Calculated properties

compound, symmetry, system, experimental value, functional, remark, result
CaIrO3, Pnma, -, "CaIrO3 (Cmcm): saturation moment per atom = 0.008 μB (polycrystal, 5 K, SQUID magnetometry)", r²SCAN, -, largest atomic moment 0.46 μB; magnetisation 0.20 T; size of the spin polarisation at Fermi level 82 %; lead of parallel spins over the best other order 6 meV per magnetic atom
KTaSeS, P63mc, -, -, r2SCAN+rVV10, -, volume 20.9 Å³/atom
NbIrBa2O6, No. 225, K_Ba defect, -, a hydrogen-like model (on r2SCAN's band mass), a hydrogen-like estimate, "dopant acceptor level above the valence-band top 0.07 eV; defect's deepest level, from the nearer band edge 0.07 eV"
CaPdCu4, F-43m, -, -, r²SCAN, -, magnetic moment 0.00 μB/atom
Cd7Zn24GeSiTe31, R3m, -, -, r²SCAN, -, magnetic moment 0.00 μB/atom
InZn4Rb3F12, No. 229, -, -, r2SCAN+rVV10, -, hole self-trapping energy 1.43 eV; depth of the self-trapped hole's level 3.02 eV
Pt2SbP3, P21, -, -, "the study of doping limits (r2SCAN+rVV10, against HSE06's band edges)", -, n-type doping limit below the conduction-band bottom -1.00 eV
ScRuB2, Pnma, no spin, -, r²SCAN, -, density 6.22 g/cm³; cohesive energy 6.42 eV/atom; states at Fermi level 0.501 per eV per atom